Measurements on undoped InSe (P63/mmc) find a band gap of 1.34 eV (12 K, photoluminescence).
Q: What does B3LYP give for substitutional Sb on the Se site in beta-InSe (1 of 16 replaced)?
A: The theoretical widest gap near the Fermi level is 0.625 eV and the theoretical gap between filled and empty levels is 0.000 eV.

Task: estimate the HSE06@PBE result for SrBaH3NSe6 (P-62c).
Answer: theoretical band gap 0.66 eV

Q: What does MACE-MPA-0 (machine-learned potential) give for substitutional C on the P site (next to 3 Al and 1 Ga) in gallium aluminum phosphide GaAlP2 (P3m1) (1 of 18 replaced)?
A: The substitution energy is 1.72 eV.

Q: What does DFT-PBEsol give for the (1 0 0) facet of yttrium aluminum silicide YAlSi (Cmcm) (thickness t = 4.0 Å)?
A: The mean distance to the nearest neighbour is 2.647 Å, the distance between the film's outermost nuclei is 2.008 Å and the shortest distance between two atoms is 2.550 Å.

Task: estimate the DFT-PBE result for Ca substituting for Sc in ScAlN2 (P3m1) (1 in 9).
Answer: largest spin moment on one atom 0.276 μB

Task: estimate the revPBE result for intermetallic CoAl (10-10) (R-3m) (thickness t = 5.4 Å).
Answer: magnetic moment 0.42 μB/atom

Task: estimate the DFT-PBE result for the calcium zinc cadmium oxide CaZnCd2O4 (P-42m).
Answer: formation energy -1.53 eV/atom

Task: estimate the PET-MAD-S 1.6 (machine-learned potential) result for Zr2Rb2KCsF12 (P3m1).
Answer: bulk modulus 28 GPa